Computed values

formula & space group & case & functional & result & lab value \\
\hline
TiMoSi2C4 & P3m1 & at 4 GPa & PET-OMAD-S (machine-learned potential) & cell volume per atom 11.4 Å³ per atom & - \\
TaNbTiSi₆ & P2, No. 3 & - & DFT-PBEsol & cell volume per atom 14.2 Å³ per atom & - \\
InSbGeSe₄ & R3m, No. 160 & - & rVV10 & calculated direct band gap 0.625 eV & - \\
WMoS₄ & P6̄m2, No. 187 & -3% axial strain along [112̄0] at fixed cross-section & r2SCAN+rVV10 & calculated E_g 1.07 eV & unstrained WMoS4 (alloy, P63/mmc): band gap = 1.4 eV (photoluminescence at ambient conditions) \\
Sc₂Ni₂Si & Immm, No. 71 & - & DFT-PBEsol & lowest zone-center optical phonon frequency (negative if imaginary) 162.8 cm-1 & - \\
Ta₂Ni & Fmmm, No. 69 & - & DFT-PBEsol & cell volume per atom 15.2 Å³ per atom & Ta2Ni (I4/mcm): volume = 15.55 Å³/atom (diffraction) \\
BaPdSi₃ & I4mm, No. 107 & - & MACE-MPA-0 (machine-learned potential) & cell volume per atom 20.2 Å³ per atom & - \\
PdAu2In & I-4m2 & - & optB86b-vdW & heat of formation -0.27 eV per atom & - \\
Al₂BP₃ & P3m1, No. 156 & P = 4.5 GPa & DFT-r2SCAN & cell volume per atom 16.9 Å³ per atom & - \\
In₃Ga₅N₈ & P3m1, No. 156 & - & PET-OMat-S (machine-learned potential) & shear modulus (VRH average) 78.52 GPa; isotropic Young's modulus in the Voigt–Reuss–Hill (VRH) scheme 199.2 GPa; stiffness matrix element C11 252.0 GPa; stiffness matrix element C12 90.11 GPa; stiffness matrix element C13 76.96 GPa; stiffness matrix element C33 299.3 GPa & - \\
Ca2MoSeO8 & I-4 & - & DFT-r2SCAN & shear modulus (VRH average) 43.23 GPa; isotropic Young's modulus in the Voigt–Reuss–Hill (VRH) scheme 111.6 GPa; max. Γ phonon freq. (computed cell) 895.4 cm-1; enthalpy of mixing ΔH_mix from the I41/a end members CaMoO₄ and CaSeO₄ -2.557 meV atom⁻¹; isotropic Poisson ratio (VRH) 0.290; polycrystalline longitudinal sound velocity 5.930 km s⁻¹ & - \\
CsNa₂BN₂ & I4/mmm, No. 139 & - & DFT-PBEsol & effective mass of electrons 0.36 m₀ & - \\